Computed values

Crystal	Space group	Case	Method	Remark	Result	lab value
MgAg3	Pmmn	-	DFT (r2SCAN)	doubtful: two programs disagree under PBEsol	refractive index n (λ = 193 nm) 0.858	-
Pt7Sn	Fm-3m	-	PET-OMat-S (machine-learned potential)	-	longitudinal acoustic velocity (polycrystalline average) 3.618 km/s; transverse sound velocity v_t of the polycrystalline aggregate 1.266 km/s; Θ_D (elastic) 169.6 K	-
In4TeSeS2	P1	-	rev-vdW-DF2	-	electron effective mass 0.09 m_e	-
Nb2CoRu3	Cmmm	-	RPA@PBEsol	doubtful: it includes the strain energy of another functional's geometry	formation enthalpy -0.2 eV atom⁻¹	-
Mg2In3MnS8	R-3m	at 0.5 GPa	DFT (PBEsol)	-	average volume per atom 21 Å3/atom	-
KHBr2	I4/mcm	+4.5% shear deformation between [001] and [100]	DFT (r2SCAN)	-	hole eff. mass (directional harmonic avg.) 1.072 m_e; energy relative to the unstrained structure 1.004 meV/atom; stress in shear 0.259 GPa	-
beta-PbO	Pbcm	at 1 GPa	HSE06+D3	-	calculated E_g (direct) 3.310 eV	PbO (P4/nmm) at ambient pressure: smallest direct gap = 2.84 eV (300 K, optical absorption)
Nb3Ir3Ge2Si	P-62m	-	PET-OMat-S (machine-learned potential)	-	average volume per atom 16 Å3/atom	-
Nb6MoRu	I4/mmm	+3.6% shear deformation between [110] and [001]	M11-L	-	electronic density of states near the Fermi level (within about 0.2 eV) 0.673 states/eV per atom	-
Mo3Nb	Cmcm	-	PET-OMat-S (machine-learned potential)	-	bulk modulus B_0 231 GPa	-
CdCN2	R-3m	+3.6% shear deformation between [11-20] and [0001]	GLLB-SC	-	calculated E_g (direct) 3.950 eV	-
Mg2Pt4AlGa3	Fmm2	-	DFT (PBEsol)	-	electronic density of states near the Fermi level (within about 0.4 eV) 0.347 states/eV per atom	-